Simulation summary

Q: What does PBEsol give for LuPd3 [No. 221]?
A: The lattice constant a is 4.023 Å, the density is 12.61 g/cm³ and the mean distance to the nearest neighbour is 2.845 Å.
In the lab, it shows a = 4.036 Å (diffraction).

Task: estimate the PBE result for SiO2 [No. 136] (at the lattice parameters of GeO2).
Answer: elastic constant C11 145.8 GPa, elastic constant C12 -50.68 GPa, elastic constant C13 95.42 GPa, elastic constant C33 315.9 GPa and elastic constant C44 121.0 GPa

Q: What does SevenNet-0 (machine-learned potential) give for SnGeSi2O8 [No. 5] (+0.8% [100] uniaxial strain)?
A: The energy relative to the unstrained cell is 0.111 meV/atom and the uniaxial stress, positive in tension is 0.272 GPa.

Q: What does r2SCAN give for Ba2SrTi3O9 [No. 38]?
A: The calculated smallest direct gap is 2.780 eV.

Task: estimate the AM05 result for Ru2P [No. 62] (ε_biax = -0.5% in the (001) plane).
Answer: density of states within about 0.4 eV of the Fermi level 0.883 states/eV per atom

Q: What does BLYP give for HfV4C3 [No. 194] (under 7.5 GPa pressure)?
A: The density of states within about 0.4 eV of the Fermi level is 0.688 states/eV per atom.

Task: estimate the PW91 result for ZrN [No. 194].
Answer: density of states within about 0.2 eV of the Fermi level 0.276 states/eV per atom and mean Fermi velocity 4.565 10⁵ m/s

Q: What does LDA give for h-BN [No. 194]?
A: The calculated band gap is 3.41 eV.
In the lab, it shows a band gap of 6.4 eV (hexagonal, approximate).

Q: What does PBE0@PBE give for AsTaF8 [No. 65]?
A: The calculated smallest direct gap is 5.245 eV.

Q: What does GFN1-xTB (tight binding) give for SiGe [P3m1] (+0.75% shear strain between [1-100] and [0001])?
A: The hole mass (harmonic mean over directions) is 0.184 m_e, the energy relative to the unstrained cell is 0.146 meV/atom and the shear stress is 0.241 GPa.

Q: What does PBE give for SrPbZr2O6 [No. 25] (ε_biax = -0.8% in the (010) plane)?
A: The lattice constant a is 4.113 Å, the lattice constant b is 8.373 Å, the lattice constant c is 4.230 Å, the density is 6.535 g/cm³, the mean distance to the nearest neighbour is 2.154 Å and the shortest distance from O to its first shell of neighbours is 1.990 Å.

Task: estimate the LAK result for tausonite (SrTiO3) (-1% [001] uniaxial strain).
Answer: volume 12.2 Å³ per atom
When unstrained SrTiO3 (Pm-3m) is measured, the volume is 11.91 Å³/atom (diffraction).

Q: What does rev-vdW-DF2 give for Ge8SSe7 [No. 8] (-1.5% [010] uniaxial strain)?
A: The energy relative to the unstrained cell is 0.857 meV/atom and the uniaxial stress, positive in tension is -0.786 GPa.

Task: estimate the LDA result for MgY2Te4 [P-6m2] (+2% biaxial strain in the (0001) plane) (remark: without LO-TO splitting).
Answer: highest zone-center phonon frequency 257 cm⁻¹

Task: estimate the PET-OMat-S (machine-learned potential) result for PdSi [No. 221].
Answer: volume 14.3 Å³ per atom
Experiment gives PdSi (Pnma) a volume of 14.51 Å³/atom (diffraction).

Task: estimate the MACE-MPA-0 (machine-learned potential) result for WNbS3Se [No. 156] (remark: doubtful: it includes the strain energy of another functional's geometry).
Answer: formation energy -0.81 eV per atom

Q: What does PET-OMAD-S+D3(BJ) (machine-learned potential) give for YGa2AlN4 [No. 6] (remark: without LO-TO splitting)?
A: The highest zone-center phonon frequency is 736 cm⁻¹.

Q: What does r2SCANh give for Pb2HfTiO6 [No. 25] (remark: doubtful: the step to a band edge, which was taken from another method's bands, may not hold here)?
A: The calculated band gap is 3.49 eV.

Q: What does SevenNet-l3i5 (machine-learned potential) give for LiNa2CuSe2 [P-6m2] (+1% biaxial strain in the (0001) plane, other dimensions held)?
A: The lowest optical phonon at the zone centre (negative if imaginary) is 43.61 cm⁻¹.

Q: What does PBE+D3(BJ) give for ZnGeN2 [No. 156] (ε_biax = +2.25% in the (0001) plane)?
A: The calculated band gap is 0.00 eV.
Experiment gives unstrained ZnGeN2 (Pna21) a band gap of 3.2 eV.

Q: What does TPSS give for Al5BN6 [No. 146]?
A: The hole mass (harmonic mean over directions) is 0.679 m_e.

Q: What does optB88-vdW give for 2H-WSSe (ε_biax = -2% in the (0001) plane)?
A: The mean electron effective mass is 0.49 electron masses.

Q: What does PBEsol give for In2GaAlSb4 [No. 6]?
A: The bulk modulus is 46 GPa.

Task: estimate the TPSS result for TaNbAl6 [No. 123] (ε_biax = -0.5% in the (001) plane).
Answer: density of states within about 0.2 eV of the Fermi level 0.128 states/eV per atom

Task: estimate the HSE06@PBE result for chalcopyrite ZnGeAs2 (ε_biax = -1% in the (110) plane).
Answer: calculated band gap 0.98 eV
Experimentally, unstrained ZnGeAs2 (I-42d) has a band gap of 1.16 eV (thermal gap, extrapolated to 0 K, conductivity).

Q: What does PBEsol give for LaCeB6C6 [No. 160] (remark: doubtful)?
A: The density of states within about 0.4 eV of the Fermi level is 0.530 states/eV per atom.

Task: estimate the PBEsol result for GaAlN2 [No. 187].
Answer: mean electron effective mass 0.22 electron masses

Task: estimate the revTPSS result for PtZnSeTe [No. 123] (+2.4% [110] uniaxial strain).
Answer: density of states within about 0.2 eV of the Fermi level 0.319 states/eV per atom and mean Fermi velocity 10.06 10⁵ m/s

Task: estimate the PET-MAD-S 1.6 (machine-learned potential) result for Pd [No. 225].
Answer: shear modulus (Hill average) 39.28 GPa, Young's modulus (Hill average) 109.6 GPa, elastic constant C11 199.1 GPa, elastic constant C12 161.7 GPa and elastic constant C44 64.26 GPa
In the lab, it shows a shear modulus of 43.5 GPa (fcc), a Young's modulus of 112 GPa (fcc, 298 K), a C11 of 227.1 GPa (single crystal, 300 K), a C12 of 176 GPa (fcc, 298 K) and a C44 of 72 GPa (cubic, single crystal, 298 K, adiabatic).

Task: estimate the LDA result for a sheet of Sn2S3Se (+2% biaxial strain in its plane) (remark: doubtful).
Answer: ionization potential 6.59 eV

Q: What does PET-OMat-S (machine-learned potential) give for KNiO2 [No. 122]?
A: The shear modulus (Hill average) is 16.57 GPa, the Young's modulus (Hill average) is 45.06 GPa, the elastic constant C11 is 110.5 GPa, the elastic constant C12 is 40.82 GPa, the elastic constant C13 is 43.95 GPa and the elastic constant C33 is 49.32 GPa.

Q: What does PBE+D3(BJ) give for Nb2S3Se [No. 156]?
A: The volume is 19.4 Å³ per atom.